Computed values

Within r2SCAN+rVV10, TaTe₂ [Cm, #8] is found to have a net magnetic moment of 0.11 μB per atom.
In the lab, Br5Nb (P-1) shows a volume of 30.28 Å³/atom (215 K, diffraction). Br₅Nb [C2/m, #12] was studied in r2SCAN+rVV10, where its volume equals 30.6 Å³ per atom.
BCrHMo [P4/mbm, #127] was studied in r2SCAN meta-GGA, where its shear modulus equals 138 GPa and its Young's modulus equals 333 GPa.
Within r2SCAN+U, F₄O₃V₂ [Cc, #9] is found to have a formation energy of -2.57 eV per atom.
Within r2SCAN+U, CoF₂O₅V₂ [C2/m, #12] is found to have a net magnetic moment of 0.00 μB per atom.
Experiment gives N2TeTh2 (I4/mmm) a volume of 21.81 Å³/atom (diffraction). N₂TeTh₂ [I4/mmm, #139] was studied in DFT (PBE), where its volume equals 22.2 Å³ per atom.
Within r2SCAN meta-GGA, AuMg₄ [P2₁3, #198] is found to have a density of 4.92 g/cm³, a cohesive energy of 2.37 eV/atom and a states at Fermi level of 0.311 per eV per atom.
Cr₂NaO₄ [Fd-3m, #227] was studied in r2SCAN meta-GGA, where its net magnetic moment equals 0.71 μB per atom.
Within r2SCAN meta-GGA, Li₄NbO₇Os [P1, #1] is found to have a volume of 10.3 Å³ per atom.
Within HSE06 hybrid DFT, Rb3LuBr6 [R-3c] is found to have a calculated least direct gap of 5.91 eV.
Within HSE06 hybrid DFT, LiPb2F5 [I41/a] is found to have a calculated least direct gap of 5.62 eV.
Co₃NiV [Cm, #8] (double counting: fixed, kelvin: 600) was studied in PBEsol+DMFT at 600 K with a fixed double counting, paramagnetic, where its paramagnet's gap by DMFT equals 0.0 eV, its mass enhancement by DMFT equals 1.7, its electronic heat capacity coefficient γ by DMFT, per formula unit equals 40.2 mJ/(mol K²), its paramagnet's largest lasting local moment along one axis by DMFT equals 0.5 μB and its largest instantaneous local moment along one axis by DMFT equals 1.88 μB.
GaOs₂Ti [Fm-3m, #225] was studied in r2SCAN meta-GGA, where its shear modulus equals 123.5 GPa and its Young's modulus equals 321 GPa.
AsCl₃Na₂Sr₂ [R-3m, #166] was studied in HSE06 hybrid DFT, where its calculated least direct gap equals 1.55 eV.
Within r2SCAN meta-GGA, Pd₃Si₂Y₂Zn [P2₁, #4] is found to have a net magnetic moment of 0.00 μB per atom.
RbLi2AlF6 [Immm] was studied in r2SCAN meta-GGA, where its formation energy equals -3.44 eV per atom.